DFT results

CoKO4Pb in P2/c by r²SCAN+rVV10 -> volume 15 Å³/atom
Cl6Te in R-3 by r²SCAN+D4 -> volume 28 Å³/atom
Bi7Na8PdSb2 in Cmmm by r²SCAN+rVV10 -> volume 27 Å³/atom
layered LiO2Ti by r2SCAN -> volume 9 Å³/atom
Co3LuO6 in Pnma by r2SCAN -> volume 9 Å³/atom
CsF5HP in P1 by r2SCAN -> volume 16 Å³/atom
GaGe2MnNi in P4/nmm by r2SCAN -> volume 15 Å³/atom
SmNbO4 (samarium orthoniobate) in P2_1/c by r2SCAN -> volume 13 Å³/atom
CHf4Ti2 in R-3m by r2SCAN -> volume 18 Å³/atom
Sr2Fe2F10·H2O in Cmce by r²SCAN+U -> volume 12 Å³/atom; vs experimental value: volume 12.35 Å³/atom (diffraction)
ScTi3Be2Si4 in Cm by r2SCAN -> volume 14 Å³/atom
LiMnSb in R-3m by r2SCAN -> volume 23 Å³/atom
Bi2O5Rb4 in P2_1/m by r²SCAN+rVV10 -> volume 23 Å³/atom
beta-PbO in Pbcm by r²SCAN+rVV10 -> volume 19 Å³/atom; vs experimental value: volume 19.22 Å³/atom (diffraction)
SbSe2 in P-3m1 by PBEsol -> volume 25 Å³/atom
Au2LuO4Sc in P2/m by r2SCAN -> volume 15 Å³/atom
F12HIr2Na5 in P-1, treated as non-magnetic by r2SCAN -> volume 13 Å³/atom
CdPd2Ra2 in Immm by r2SCAN -> volume 30 Å³/atom
ZnIr2Te4 in Fd-3m by r²SCAN+rVV10 -> volume 25 Å³/atom
CuGe3Pt2 in P-4m2 by r2SCAN -> volume 17 Å³/atom
Cl2LiRb in P4/nmm by r²SCAN+rVV10 -> volume 25 Å³/atom
H4IrRa2 in Immm by r2SCAN -> volume 21 Å³/atom
CeRuC2 in Amm2 by r2SCAN -> volume 14 Å³/atom
TiP2S7 in Fdd2 by r2SCAN -> volume 32 Å³/atom
Mg3NiZnSn3 in Cm by r2SCAN -> volume 22 Å³/atom
Ge2Nb12SnTe in Fm-3 by r2SCAN -> volume 18 Å³/atom
AlB2-type TiB2 in P6/mmm by PBE -> volume 9 Å³/atom; vs experimental value: volume 8.59 Å³/atom (diffraction)
AlCaSi in P6_3/mmc by r2SCAN -> volume 22 Å³/atom
Ag2PbO2 (silver plumbite) in C2/c by r2SCAN -> volume 18 Å³/atom; vs experimental value: volume 17.34 Å³/atom (diffraction)
SnYZn in P6_3/mmc by r2SCAN -> volume 23 Å³/atom
Ir2Se3Sn in Pm by r²SCAN+rVV10 -> volume 20 Å³/atom
H3IrLi4 in P-6m2 by r2SCAN -> volume 9 Å³/atom